DFT results

r2SCAN gives NdBO3 (Pnma) a volume of 11.7 Å^3/atom. Experiment gives NdBO3 (Pnma) a volume of 11.73 Å³/atom (diffraction).

r2SCAN gives Bi3AsO6 (P21) a volume of 16.7 Å^3/atom.

r2SCAN predicts that TiWFe<sub>2</sub>Os<sub>2</sub>Al<sub>2</sub> (I-42d) has a crystal density of 12.13 g/cm³, a decomposition energy (negative if stable) of 51 meV per atom and an E<sub>coh</sub> per atom of 6.07 eV atom⁻¹.

r2SCAN gives CuTi31N32 (Pm-3m) (no spin) a crystal density of 5.46 g/cm³, an E<sub>coh</sub> per atom of 6.59 eV atom⁻¹ and a DOS(E<sub>F</sub>) of 0.385 per eV per atom.

r²SCAN+rVV10 predicts that In<sub>4</sub>Nb<sub>3</sub>O<sub>6</sub> (P-6m2) has a ΔE<sub>f</sub> of -1.92 eV atom⁻¹.

r2SCAN predicts that Sc4Ag3Ga (P4/mmm) has a ΔE<sub>f</sub> of -0.38 eV atom⁻¹.

r2SCAN predicts that LiBaSb (P6<sub>3</sub>/mmc) has a rigidity modulus of 25 GPa and an elastic modulus (E) of 60 GPa.

r2SCAN gives the (111) surface of NiAl6TiO12 (P-1) a surface formation energy of 1.71 J/m².

r²SCAN+U gives CuV<sub>2</sub>O<sub>5</sub> (P-1) a crystal density of 4.46 g/cm³ and a decomposition energy (negative if stable) of 4 meV per atom.

r2SCAN predicts that LiY<sub>8</sub>Cu<sub>3</sub>P<sub>4</sub>O<sub>8</sub> (P-3m1) has a ΔE<sub>f</sub> of -2.61 eV atom⁻¹.

r²SCAN+rVV10 predicts that Sr<sub>9</sub>Bi<sub>2</sub>Te<sub>6</sub> (P-1) has a bulk modulus B of 33 GPa.

r2SCAN predicts that Pt5Ag (Pmmn) has a crystal density of 19.26 g/cm³, a decomposition energy (negative if stable) of 33 meV per atom, an E<sub>coh</sub> per atom of 5.21 eV atom⁻¹ and a DOS(E<sub>F</sub>) of 1.42 per eV per atom.